First-principles data

SevenNet-l3i5 (machine-learned potential) gives orthorhombic ZrO2 [Pca2_1] a mean atomic volume of 11.8 A^3/atom. Experiment gives it a volume of 11.28 Å³/atom (diffraction).
GGA-PBE gives tetragonal MgNb2O6 [P-42_1m] a hole eff. mass (directional harmonic avg.) of 2.325 m_e and an energy relative to the P42/mnm ordering of -0.205 meV/atom.
optB88-vdW gives Ba2TiSnO6 [P4/mmm] (+2.4% biaxial strain in the (001) plane, other dimensions held) a calculated lowest direct band-gap energy E_dir of 2.294 eV.
PW91 predicts that tetragonal Pb2ZrTiO6 [P4mm] has a calculated Eg of 2.28 eV.
PET-OMat-S+D3(BJ) (machine-learned potential) gives rhombohedral Al2NP [R3m] ((0001) biaxial strain, ε = +1%) (remark: without LO-TO splitting) a highest phonon wavenumber at q = 0 (without LO–TO splitting) of 645 cm^-1.
PET-OMat-S+D3(BJ) (machine-learned potential) gives YSc2InN4 [I-4m2] a mean atomic volume of 12.4 A^3/atom.
GGA-PBEsol predicts that tetragonal NbVO4 [I4_1md] ([001] axis strained uniaxially by -1.5%) has a N(E) within ~0.4 eV of EF of 0.400 states/eV per atom, a spin polarization around the Fermi energy of 68.04 %, a largest atomic spin magnetic moment of 1.265 μB, an energy difference ΔE with respect to the unstrained lattice of 2.155 meV/atom and a uniaxial stress (tension positive) of -4.414 GPa.
SevenNet-0 (machine-learned potential) gives tetragonal LiFeSb [P4/nmm] a formation energy per atom of -0.29 eV atom⁻¹.
GGA-PBE predicts that B31 NiSi ((001) biaxial strain, ε = +0.8%) has a longest Ni–X distance (X = first-shell neighbor) of 2.706 Å and a relative change in the (001) interplanar spacing of -0.836 %.
WC predicts that hexagonal SmCo2Al3 [P6/mmm] ((0001) biaxial strain, ε = +1%) (remark: doubtful) has a N(E) within ~0.2 eV of EF of 2.295 states/eV per atom and a spin polarization around the Fermi energy of 71.97 %.
GGA-PBE gives cubic PdTe2 [Pa-3] (at a pressure of 3 GPa) (remark: without LO-TO splitting) a highest phonon wavenumber at q = 0 (without LO–TO splitting) of 181 cm^-1.
PET-OMat-S (machine-learned potential) gives tetragonal HfRuPdSi2 [I-4m2] a Hill shear modulus of 83.65 GPa, an isotropic Young's modulus in the Voigt–Reuss–Hill (VRH) scheme of 217.4 GPa, a single-crystal elastic constant C11 of 268.6 GPa, a single-crystal elastic constant C12 of 155.0 GPa, a single-crystal elastic constant C13 of 112.7 GPa and a single-crystal elastic constant C33 of 327.2 GPa.
GFN1-xTB (tight binding) predicts that trigonal Nb3MoS7Se [P3m1] has a mean atomic volume of 16.7 A^3/atom.
GGA-PBEsol predicts that tetragonal WMoN [I4_1md] ([110] axis strained uniaxially by -1%) has a mean atomic volume of 11.8 A^3/atom.
GGA-PBEsol predicts that cubic NbN [Fm-3m] has a N(E) within ~0.2 eV of EF of 0.498 states/eV per atom.
PW91 gives a free-standing 2D crystal of Mo2ReS3Se3 a N(E) within ~0.2 eV of EF of 0.432 states/eV per atom.